First-principles data

r2SCAN+rVV10 run on KPH2Se2 [C2/c] finished: bulk modulus B0 = 9 GPa
r2SCAN+rVV10 run on Tl2TiO3 [Pnma] finished: bulk modulus B0 = 38 GPa
r2SCAN meta-GGA run on L21 Co2FeSi finished: bulk modulus B0 = 227 GPa
r2SCAN meta-GGA run on O3-NaRhO2 [R-3m] finished: bulk modulus B0 = 135 GPa
r2SCAN meta-GGA run on neodymium(III) phosphate [P6_222] finished: bulk modulus B0 = 106 GPa; vs experiment: NdPO4 (P21/c): bulk modulus 127 GPa (polycrystal)
r2SCAN meta-GGA run on Si3O4NCl [Cm] finished: bulk modulus B0 = 98 GPa
r2SCAN+rVV10 run on PdZrSe2S2 [R-3m], NSP calculation finished: bulk modulus B0 = 36 GPa
r2SCAN meta-GGA run on SmLuO3 [P6_3cm] finished: bulk modulus B0 = 148 GPa
r2SCAN meta-GGA run on CaAlSi3 [P3m1] finished: bulk modulus B0 = 63 GPa
r2SCAN meta-GGA run on antiperovskite Ca3SnO [Pm-3m] finished: bulk modulus B0 = 60 GPa
r2SCAN meta-GGA run on GdNiB4 [Cmmm] finished: bulk modulus B0 = 194 GPa
r2SCAN+U run on LaCo3O6 [C2/m] finished: bulk modulus B0 = 163 GPa
r2SCAN meta-GGA run on ThCoSi2 [Cmcm] finished: bulk modulus B0 = 148 GPa
r2SCAN meta-GGA run on HgHf(BO3)2 [R-3] finished: bulk modulus B0 = 139 GPa
r2SCAN meta-GGA run on RbNaSiO3 [Cc] finished: bulk modulus B0 = 57 GPa
r2SCAN meta-GGA run on ErRhO3 [Pnma] finished: bulk modulus B0 = 212 GPa